Computed values

Task: estimate the DFT-LDA result for Mg3SeTe2 [Imm2] (+0.75% biaxial strain in the (010) plane).
Answer: computed direct band gap 2.153 eV

Q: What does GGA-PBEsol give for HgZnSTe [P3m1]?
A: The lattice parameter a is 4.158 angstrom, the lattice constant c is 7.060 angstrom, the density ρ is 6.685 g cm⁻³ and the mean distance to the closest neighbouring atom is 2.519 angstrom.

Q: What does WC give for In2ScAlN4 [Cm]?
A: The electron effective mass m* is 0.19 m₀.

Task: estimate the DFT-LDA result for SnSi3 [P3m1] (+1.6% uniaxial strain along [11-20]).
Answer: average transverse strain -0.371 %

Task: estimate the HSE result for GaAl2Sb2As [P3m1].
Answer: computed E_g 0.65 eV

Task: estimate the r²SCAN result for PbSnSbCl [R3m] (+1% biaxial strain in the (0001) plane).
Answer: E_strained − E_unstrained 0.999 meV atom⁻¹ and average in-plane stress (tensile positive) 0.517 GPa

Q: What does GGA-PBE give for La3Re2O10 [C2/m] (-2.25% biaxial strain in the (001) plane, other dimensions held)?
A: The net magnetic moment μ is 0.04 Bohr magnetons per atom.

Q: What does GGA-PBEsol give for ScGa2AlN4 [P3m1]?
A: The density ρ is 4.687 g cm⁻³, the mean distance to the closest neighbouring atom is 1.947 angstrom, the lattice parameter a is 3.232 angstrom, the lattice constant c is 10.47 angstrom and the avg. NN distance at the Sc site (4 neighbors) is 2.043 angstrom.

Task: estimate the GGA-PBEsol result for Nb2HfN3 [C2/m].
Answer: avg. NN distance at the Hf site (6 neighbors) 2.198 angstrom

Task: estimate the PET-OMat-S (machine-learned potential) result for W3ReS4Se4 [P-6m2] (remark: doubtful: it includes the strain energy of another functional's geometry).
Answer: E_f -0.52 eV/atom

Task: estimate the PET-OMat-S (machine-learned potential) result for Al2Ni3P [R-3m].
Answer: lowest Γ-point phonon frequency excluding acoustic modes (imaginary reported as negative) -107.7 cm-1

Q: What does r²SCAN+D3(BJ) give for La3Pb [Pm-3m]?
A: The computed E_g is 0.00 eV.

Q: What does DFT-LDA give for In2GaAlAs2P2 [Pmm2] (+1.5% shear strain between [100] and [010])?
A: The mean distance to the closest neighbouring atom is 2.438 angstrom, the min. Al–1NN distance is 2.384 angstrom and the longest Al–neighbour distance in the first coordination sphere is 2.445 angstrom.

Q: What does MACE-MPA-0 (machine-learned potential) give for KLiNb2O6 [R3] (-3% biaxial strain in the (0001) plane)?
A: The E_strained − E_unstrained is 18.55 meV atom⁻¹ and the average in-plane stress (tensile positive) is -6.395 GPa.

Task: estimate the PBE+D3(BJ) result for Bi8Te9 [R-3m] (on the lattice of Sb8Te9).
Answer: mean distance to the closest neighbouring atom 3.053 angstrom and mean first-shell distance at the Bi site 3.089 angstrom

Q: What does GGA-PBE give for LaGdH6 [R-3m]?
A: The net magnetic moment μ is 0.87 Bohr magnetons per atom.

Task: estimate the PBE+D3(BJ) result for Cd4HgTe5 [I-4] (-1% biaxial strain in the (001) plane).
Answer: computed direct band gap 0.448 eV
Measurements on unstrained Cd4HgTe5 (alloy, F-43m) find a band gap of 1.05 eV (300 K, optical transmission).

Task: estimate the HSE result for Mg2Zn3Se2Te3 [R3m].
Answer: computed E_g 1.58 eV

Task: estimate the r²SCAN+D3(BJ) result for NbMoSe4 [Cm] (+1.5% uniaxial strain along [100]).
Answer: electronic DOS in a window of about ±0.2 eV centered on the Fermi energy 0.537 states/eV per atom, E_strained − E_unstrained 0.496 meV atom⁻¹ and uniaxial stress (+ tensile, − compressive) 0.662 GPa

Q: What does HSE give for rock-salt RbF [Fm-3m]?
A: The computed direct band gap is 7.408 eV.
In experiments on it, the band gap is 10.3 eV (NaCl structure).

Q: What does GGA-PBEsol give for MgHgZnTe3 [Cm]?
A: The orientationally averaged effective hole mass (harmonic average) is 0.162 m₀ and the configurational energy relative to the ordered P3m1 structure containing 33% unlike pairs is 0.673 meV atom⁻¹.

Task: estimate the DFT-LDA result for GaScInN3 [P3m1].
Answer: mean electronic dielectric constant ε_∞ 9.985 and polarization-averaged long-wavelength refractive index 3.160

Q: What does rev-vdW-DF2 give for CdI2-type FeBr2 (on the lattice of CoBr2)?
A: The lowest Γ-point phonon frequency excluding acoustic modes (imaginary reported as negative) is 95.19 cm-1.

Task: estimate the GGA-PBEsol result for FeCoB2 [P21/m] (-3% biaxial strain in the (100) plane).
Answer: net magnetic moment μ 0.24 Bohr magnetons per atom